DFT results

| crystal | space group | system | functional | remark | result | experimental value |
|---|---|---|---|---|---|---|
| GeSc2Se2Te2 | - | free-standing 2D crystal | r2SCAN meta-GGA | - | calculated direct band gap 0.786 eV | - |
| Be4IBr6Cl | Pm | 2 + 2 superlattice | r2SCAN+D3(BJ) | - | average nearest-neighbor distance around Cl (CN = 2) 2.031 Å; average nearest-neighbor distance around I (CN = 2) 2.410 Å | - |
| Ga3AlN2Sb2 | Cm | - | DFT-LDA | - | cell volume per atom 18.0 Å³/atom | - |
| ordered Cd0.25Mg0.25Zn0.5S | P-42m, tetragonal | - | PET-MAD-S 1.6 (machine-learned potential) | - | C44 34.66 GPa; highest Gamma-point phonon wavenumber of the calculated cell 358.5 cm-1; Poisson's ratio (Voigt–Reuss–Hill average) 0.335; longitudinal sound speed in the polycrystalline material 5.136 km s⁻¹; polycrystalline transverse sound velocity 2.561 km s⁻¹; Debye temperature (elastic) 306.9 K | - |
| ordered LaTeBr0.5Cl0.5 | Pmc21, orthorhombic | 1 + 1 superlattice | DFT (PBE) | - | cell volume per atom 29.7 Å³/atom | - |
| hexagonal La2O3 | P-3m1 | - | DFT (PBE) | doubtful | direction-averaged hole mass mh (harmonic mean) 1.581 m_0 | - |
| tetragonal TiPbO3 | P4mm, tetragonal | - | HSE03 | - | calculated E_gap 2.93 eV | - |
| ordered In0.5Al0.5P0.5As0.5 | Pm, monoclinic | - | MS2 | - | direction-averaged hole mass mh (harmonic mean) 0.208 m_0 | - |
| SnGeSe2 | Cm | - | GLLB-SC | - | calculated E_gap 0.41 eV | - |
| VTaCN | Pmn21, orthorhombic | 1 + 1 superlattice | DFT (PBEsol) | - | mass per unit volume 10.77 g/cm3; mean nearest-neighbour (NN) spacing 2.129 Å; cell length a 2.893 Å; cell length b 5.515 Å; cell parameter along the c axis 4.986 Å; average nearest-neighbor distance around N (CN = 6) 2.168 Å | - |
| C15 ZrV2 | Fd-3m | - | PET-OMat-S (machine-learned potential) | - | cell volume per atom 16.5 Å³/atom | volume 17.09 Å³/atom (diffraction) |
| ordered AlAs0.5P0.5 | P3m1, trigonal | 2 + 2 superlattice | DFT (PBE) | - | CBM effective mass 0.37 m_0 | - |